DFT results

Calculations on Ni3Si (P4/mmm) (under +2% of biaxial strain in the (001) plane) with PBEsol yield a D(E) averaged from about 0.4 eV below to about 0.4 eV above E_F of 0.524 states/eV per atom.
With PBEsol, we obtain for the (010) surface of Sb2SSeTe (P21/m) (8.1 Å film) a surface energy σ of 0.29 J/m².
Calculations on the (010) surface of LiSbSe2 (P21/m) (11.5 Å film) with HSE06@PBE yield an electron affinity χ of 4.31 eV.
Calculations on the CsNa2BO3(100) surface (Pmmn) (5.9 Å thick layer) with PBE yield a surface energy σ of 0.37 J/m².
As measured, SiO2 (P42/mnm) has a volume of 7.75 Å³/atom (diffraction). With BKS (force field), we obtain for stishovite (SiO2) (P42/mnm) a V/N of 7.6 Å3/atom.
Calculations on the (10-10) surface of hexagonal NiSe (P63/mmc) (12.7 Å film) with LDA yield a vacuum work function of 5.17 eV.
With HSE06+D3(BJ), we obtain for a (100)-oriented surface of lithium vanadium aluminum oxide (Li2VAlO4) (Pmmn) (10.1 Å thick layer) a maximum local spin moment of 1.473 Bohr magnetons.
With LDA, we obtain for a neutral F-site vacancy (V(F)) in lithium fluoride (LiF) (Li-rich environment, 32 atoms per supercell) (remark: doubtful: it includes the strain energy of another functional's geometry) a formation enthalpy of 1.19 eV.
Calculations on the rutile SnO2(100) surface (P42/mnm) (12.1 Å thick layer) with PBE yield a surface energy σ of 1.08 J/m².
With revPBE, we obtain for the (10-10) surface of MgCd2Se3 (P63mc) (7.5 Å film) an ionization potential of 5.79 eV.
Calculations on C replacing B (C(B)) in palladium boride (Pd3B) (Pnma) (C doping level: 25%) with LDA yield a D(E) averaged from about 0.4 eV below to about 0.4 eV above E_F of 0.417 states/eV per atom.
In experiments on Mo (Im-3m), the mean surface energy is 2.6 J/m². Calculations on the (111) surface of Mo (Im-3m) (6.3 Å film) with revPBE (remark: doubtful: it includes the strain energy of another functional's geometry) yield a surface energy σ of 2.97 J/m².
Experimentally, bulk AlP (cubic, F-43m) has a smallest direct gap of 3.6 eV (4.2 K, at Γ point). With HSE06@PBE, we obtain for the (110) surface of zinc-blende AlP (F-43m) (5.8 Å film) a calculated minimum vertical band gap of 1.272 eV.
Calculations on Ga4Al2SbAs5 (P3m1) with PBEsol yield a lattice parameter along the a axis of 4.050 angstrom and a lattice constant c of 20.04 angstrom.
Calculations on ScCuSi (P-62m) with r2SCAN (remark: doubtful: it includes the strain energy of another functional's geometry) yield a ΔE_f of -0.69 eV atom⁻¹.
Calculations on the TeSe(100) surface (C2) (5.6 Å thick layer) with PBEsol yield an average nearest-neighbor distance of 2.766 angstrom, a film thickness t from the outermost nuclear positions of 3.345 angstrom and a closest atom–atom distance of 2.676 angstrom.